Bi4As2S3 [P-3m1], neutral As-on-Bi antisite (3-fold site), 36-atom cell; r2SCAN+D4; computed widest gap near the Fermi level: 0.887 eV; computed gap between filled and empty levels: 0.887 eV
AgAuSn [F-43m, no. 216], neutral gold vacancy defect (v(Au)), 24-site supercell; MS-B86bl; density of states within about 0.4 eV of the Fermi level: 0.380 states/eV per atom
YFBr2 [P63/mmc, no. 194], two-dimensional structure, 1-layer; HSE06+D3; cleavage energy: 0.2 J/m²
PbMn2I6 [C2/m, no. 12], two-dimensional structure, 2L; rVV10; cleavage energy: 0.3 J/m²
Ag4Cu3 [I4mm, no. 107], neutral silver vacancy defect (v(Ag)) (next to 8 Ag and 5 Cu), 35-atom cell, Ag-rich growth conditions; HSE06 (remark: doubtful: it includes the strain energy of another functional's geometry); defect formation energy: 0.8 eV
chalcopyrite CdGeAs2 [I-42d, no. 122], nitrogen incorporated on the arsenic sublattice (N(As)), on 1 of 16 sublattice sites; HSE06; computed widest gap near the Fermi level: 0.376 eV; computed gap between filled and empty levels: 0.376 eV [lab value: undoped CdGeAs2 (chalcopyrite, I-42d): band gap 0.53 eV (298 K)]
MnAsS4, two-dimensional structure; LDA; work function: 5.6 eV
SnGe2 [C2/m, no. 12]; r2SCAN; energy of formation: 0.1 eV per atom
ZrCuSiAs-type LaZnAsO [P4/nmm, no. 129], cadmium incorporated on the zinc sublattice (Cd(Zn)), on 1 of 8 sublattice sites; HSE06; computed widest gap near the Fermi level: 1.435 eV; computed gap between filled and empty levels: 1.435 eV [lab value: undoped LaZnAsO (tetragonal ZrCuSiAs-type, P4/nmm): band gap 1.5 eV (quoted from earlier work)]
ScAuAg, slab model of the (110) surface, around 7 angstroms thick, outermost silver swapped out for copper; r2SCAN; work function: 4.0 eV
YbCuAl2 [C2/m, no. 12], hafnium incorporated on the ytterbium sublattice (Hf(Yb)) (20-fold site), on 1 of 9 sublattice sites; SevenNet-l3i5 (machine-learned potential); substitution energy: 0.6 eV
Mg2Zn8Se2TeS7 [Pm, no. 6]; rMGGAC; computed band gap: 2.1 eV
V5Si [Cmmm], (010) surface, 12.2 Å film; HSE12s; work function: 4.9 eV
Ti3Nb3GeSi2 [P-62m], (10-10) surface, 5.9 Å film; PBEsol; work function: 4.1 eV
ScRhZn4 [F-43m, no. 216], neutral scandium vacancy defect (v(Sc)), 24-atom host supercell, chemical potentials taken from the elemental phases; LDA; defect formation energy: 5.1 eV
Ba2HgO2Br2 [C2/m], (010) surface, 6.4 Å film; PBEsol; ionization potential: 4.8 eV